{"formula": "Mn₂YC₂", "sg": "Fddd, No. 70", "xc": "DFT-r2SCAN", "log moment slope with log volume": 3.60, "hydrostatic bulk modulus [GPa]": 134}
{"formula": "Mg3Hf2TiN6", "sg": "C2/m", "xc": "DFT-r2SCAN", "electron density of states mass [m_e]": 0.76, "effective density of conduction states at 300 K [per cm³]": 1.6e+19, "distance to the next conduction band [eV]": 0.94, "hole mass [m_e]": 0.65, "hole density of states mass [m_e]": 1.1, "effective density of valence states at 300 K [per cm³]": 2.7e+19}
{"formula": "InZnHfMg", "sg": "Pmmm, No. 47", "xc": "DFT-r2SCAN", "reflectance (450 nm) [%]": 51, "reflectance (550 nm) [%]": 52, "reflectance (633 nm) [%]": 53, "reflectance (650 nm) [%]": 54}
{"formula": "Sn₃In₂ZnAu₄", "sg": "P3m1, No. 156", "xc": "DFT-r2SCAN", "nearest neighbours (Au–In) [Å]": 2.68, "nearest neighbours (Au–Zn) [Å]": 2.72, "nearest neighbours (Au–Sn) [Å]": 2.76}
{"formula": "As4S5", "sg": "P21/m", "experimental value": "volume = 25.16 Å³/atom (diffraction)", "xc": "r²SCAN+rVV10", "volume [Å³ per atom]": 25}
{"formula": "Pd₄MgSr₂Si₃", "sg": "P4̄m2, No. 115", "xc": "DFT-r2SCAN", "reflectance (450 nm) [%]": 45, "reflectance (550 nm) [%]": 62, "reflectance (633 nm) [%]": 64, "reflectance (650 nm) [%]": 64}
{"formula": "AlPd₆Cr", "sg": "Cmmm, No. 65", "xc": "DFT-r2SCAN", "elastic constant (C44) [GPa]": 69.7, "elastic constant (C55) [GPa]": 90.4, "elastic constant (C66) [GPa]": 91.5}
{"formula": "PtCo₃Mn₄", "sg": "Pmmm, No. 47", "xc": "DFT-r2SCAN", "remark": "metallic, and in good metals electrons carry most of the heat", "bulk over shear modulus": 1.97, "longitudinal sound speed [km/s]": 5.74, "transverse sound speed [km/s]": 3.16, "mean sound speed [km/s]": 3.52, "Debye temperature [K]": 452, "minimum lattice thermal conductivity [W/(m K)]": 1.2}
{"formula": "ScSr₂TlBr₈", "sg": "P2/m, No. 10", "xc": "r²SCAN+rVV10", "electrons per atom (filled shells, Tl 6s)": 2.0, "band centre from the valence band top (filled shells, Tl 6s) [eV]": -3.37, "electrons per atom (filled shells, Tl 6p)": 0.8, "electrons per atom (filled shells, Sc 3d)": 1.5, "electrons per atom (filled shells, Br 4p)": 5.6, "band centre from the valence band top (filled shells, Br 4p) [eV]": -2.12}
{"formula": "Sc2PtSi3", "sg": "Fmmm", "xc": "DFT-r2SCAN", "permittivity at 633 nm (ε1)": 11, "permittivity at 633 nm (ε2)": 24}
{"formula": "Mg6CoSn2", "sg": "P-62m", "xc": "DFT-r2SCAN", "sizes of spin moments (with spin-orbit coupling, Co) [μB]": 1.19}
{"formula": "AlGaZrMg", "sg": "Pmmm, No. 47", "xc": "DFT-r2SCAN", "colour CIELAB (L*)": 78, "colour CIELAB (a*)": -2, "colour CIELAB (b*)": 0.00, "colour CIELAB (C*)": 2}